Computed values

PBEsol+D3(BJ) gives CuSe in P4/nmm (remark: doubtful: it includes the strain energy of another functional's geometry) a ΔEf of -0.02 eV per atom. In experiments on CuSe (α, P63/mmc), the formation enthalpy is -39.5 kJ/mol (298.15 K, direct synthesis calorimetry).
revPBE gives InGa2P3 in R3 (P = 4.5 GPa) a directionally averaged hole effective mass (harmonic mean) of 0.233 m₀.
r²SCAN+rVV10 predicts that NiPSe3 in R3 has a net magnetization of 0.00 Bohr magnetons per atom.
r2SCAN meta-GGA predicts that full-Heusler VFe2Sn (remark: not the ground state; doubtful) has a V/N of 14.1 Å³ per atom. In the lab, it shows a volume of 13.23 Å³/atom (diffraction).
DFT (PBE) gives YRe2SiC in Cmcm (+1% isotropic strain within the (001) plane) a V/N of 15.9 Å³ per atom.
r²SCAN+D3(BJ) predicts that WHfS3Te in P3m1 (P = 2 GPa) has a V/N of 20.8 Å³ per atom.
r2SCAN meta-GGA gives InGaPSb in Pmm2 (remark: without LO-TO splitting) a highest optical phonon frequency at Γ of 304 cm⁻¹.
DFT (PBE) gives Co3SeSn2S in R3m an electronic density of states near the Fermi level (within about 0.2 eV) of 0.480 states/eV per atom, a spin polarization near EF of 59.23 % and a maximum atom-resolved spin moment of 0.349 μB.
DFT (PBE) gives ordered Ge0.75Si1.25C in Pm (-1.6% isotropic strain within the (100) plane) an electronic density of states near the Fermi level (within about 0.4 eV) of 0.183 states/eV per atom and an average in-plane stress (tensile positive) of -3.103 GPa.
PET-MAD-S 1.6 (machine-learned potential) gives ordered ZnS0.5Se0.5 in R-3m a V/N of 17.4 Å³ per atom.
MACE-MPA-0+D3(BJ) (machine-learned potential) gives Sb2SeTe2 in R3m a ΔEf of -0.19 eV per atom.
GFN1-xTB (tight binding) gives Si8CGe7 in Amm2 (+2% uniaxial deformation along [100]) an energy relative to the unstrained structure of 2.829 meV/atom and a uniaxial stress (+ tensile, − compressive) of 2.084 GPa.
DFT-LDA predicts that Sc4Te2Se in R-3m ((0001) biaxial strain, ε∥ = -3%, ε⊥ = 0) has an electronic density of states near the Fermi level (within about 0.2 eV) of 0.935 states/eV per atom.
PET-OMat-S (machine-learned potential) gives ZnNiC2O6 in R-3 a V/N of 9.6 Å³ per atom.
CHGNet 0.3.0 (machine-learned potential) gives ZrO2 in P42/nmc a V/N of 11.7 Å³ per atom. As measured, it has a volume of 11.16 Å³/atom (diffraction).
DFT (PBEsol) predicts that zinc-blende AlP (-0.5% isotropic strain within the (110) plane) has an energy relative to the unstrained structure of 0.589 meV/atom and an average in-plane stress (tensile positive) of -0.876 GPa.
PET-OMat-S (machine-learned potential) gives CsCl-type SiRu in Pm-3m (-0.8% biaxial strain in the (001) plane) (remark: without LO-TO splitting) a highest optical phonon frequency at Γ of 243 cm⁻¹.
DFT-LDA predicts that AlSb has a B0 of 56 GPa. Experimentally, it has a bulk modulus of 56 GPa.
DFT (PBE) gives NaLiMn2S4 in Pmm2 (+0.5% isotropic strain within the (001) plane) (remark: not the ground state) an a-axis length of 3.497 angstrom, a lattice parameter b of 5.320 angstrom, a length of lattice vector c of 7.623 angstrom, a ρ of 3.138 g/cm^3, an average nearest-neighbor distance of 2.463 angstrom and a shortest Na–neighbor distance in the first coordination shell of 2.677 angstrom.
PET-OMAD-S (machine-learned potential) gives AgInPBr in P2/m (P = 1.5 GPa) a V/N of 21.2 Å³ per atom.
DFT (PBE) predicts that a sheet of In2Te2S has a calculated band-gap energy of 0.00 eV.
DFT-LDA predicts that Y3Sc4N7 in R-3m (R-3m order with 29% unlike pairs) (remark: doubtful: it includes the strain energy of another functional's geometry) has a ΔEf of -2.40 eV per atom.
SevenNet-0 (machine-learned potential) predicts that Fe3Co2Ni in P-3m1 has a V/N of 11.6 Å³ per atom.
DFT (PBE) gives Cd3Se2Te in Immm a V/N of 25.2 Å³ per atom.